DFT-LDA run on NNbRu (P4/nmm, #129) finished: density of electronic states g(E) within roughly 0.2 eV on either side of the Fermi level = 0.727 states/eV per atom
DFT (PBEsol) run on omega-phase titanium finished: density of electronic states g(E) within roughly 0.2 eV on either side of the Fermi level = 0.962 states/eV per atom, ⟨vF⟩ = 2.347 10⁵ m/s, polarization-averaged intraband plasma energy = 3.252 eV, Drude plasma frequency for light polarized in the basal plane = 3.272 eV, Drude ħω_p (c-axis component) = 3.212 eV, product of resistivity and electron mean free path, averaged over directions = 13.82 10⁻¹⁶ Ω m²; vs lab value: Ti (P63/mmc): plasma energy = 2.52 eV (Drude fit by eye to infrared optical constants)
optB86b-vdW run on AgIn₂Ni₃ (P-6m2, #187) finished: density of electronic states g(E) within roughly 0.2 eV on either side of the Fermi level = 0.572 states/eV per atom
WC run on Ir₂TaTi (P4/mmm, #123) finished: density of electronic states g(E) within roughly 0.2 eV on either side of the Fermi level = 0.662 states/eV per atom, ⟨vF⟩ = 4.170 10⁵ m/s
r2SCAN meta-GGA run on GaTiY (P4/nmm, #129) (remark: doubtful: the average over energy may be far from the value at the Fermi level itself, and can even change the other way) finished: density of electronic states g(E) within roughly 0.2 eV on either side of the Fermi level = 0.964 states/eV per atom
DFT (PBE) run on iridium, pressure: 8 GPa finished: density of electronic states g(E) within roughly 0.2 eV on either side of the Fermi level = 0.936 states/eV per atom, ⟨vF⟩ = 7.778 10⁵ m/s
DFT (PBE) run on CrB-type calcium monosilicide finished: density of electronic states g(E) within roughly 0.2 eV on either side of the Fermi level = 0.449 states/eV per atom, ⟨vF⟩ = 3.482 10⁵ m/s
r2SCAN meta-GGA run on Al₂CuRu (P4/mmm, #123) finished: density of electronic states g(E) within roughly 0.2 eV on either side of the Fermi level = 0.281 states/eV per atom, ⟨vF⟩ = 6.937 10⁵ m/s, Voigt–Reuss–Hill shear modulus = 97.52 GPa, Hill-averaged Young's modulus = 246.4 GPa, stiffness matrix element C11 = 279.4 GPa, stiffness matrix element C12 = 126.4 GPa
DFT (PBE) run on B2 ruthenium aluminide, pressure: 5 GPa finished: density of electronic states g(E) within roughly 0.2 eV on either side of the Fermi level = 0.786 states/eV per atom, ⟨vF⟩ = 5.605 10⁵ m/s, polarization-averaged intraband plasma energy = 7.846 eV, product of resistivity and electron mean free path, averaged over directions = 5.532 10⁻¹⁶ Ω m²
PBE+D3(BJ) run on Al₂Ge₂La (P-3m1, #164) finished: density of electronic states g(E) within roughly 0.2 eV on either side of the Fermi level = 0.364 states/eV per atom
DFT (PBE) run on MoN₃TiZr (I4mm, #107), at the lattice parameters of HfZrTiN₃ finished: density of electronic states g(E) within roughly 0.2 eV on either side of the Fermi level = 0.499 states/eV per atom
revPBE run on AlCHfW (P-6m2, #187) finished: density of electronic states g(E) within roughly 0.2 eV on either side of the Fermi level = 0.540 states/eV per atom
r2SCAN meta-GGA run on WC-type niobium nitride (P-6m2, #187), ε_biax = +2% in the (11-20) plane finished: density of electronic states g(E) within roughly 0.2 eV on either side of the Fermi level = 0.070 states/eV per atom, E(ε) − E(0) = 19.52 meV per atom, mean biaxial stress (tension positive) = 14.10 GPa
DFT-LDA run on B2 RuV (Pm-3m, #221), sheared by +1.8% between the [001] and [110] axes finished: density of electronic states g(E) within roughly 0.2 eV on either side of the Fermi level = 1.583 states/eV per atom, ⟨vF⟩ = 3.059 10⁵ m/s
DFT (PBE) run on rocksalt lanthanum arsenide (Fm-3m, #225) (remark: doubtful) finished: density of electronic states g(E) within roughly 0.2 eV on either side of the Fermi level = 0.086 states/eV per atom
DFT-LDA run on HfNi₂Sn (Fm-3m, #225), at the lattice parameters of TiNi₂Sn finished: density of electronic states g(E) within roughly 0.2 eV on either side of the Fermi level = 0.463 states/eV per atom, ⟨vF⟩ = 4.356 10⁵ m/s, largest local magnetic moment (spin contribution) = 0.000 μB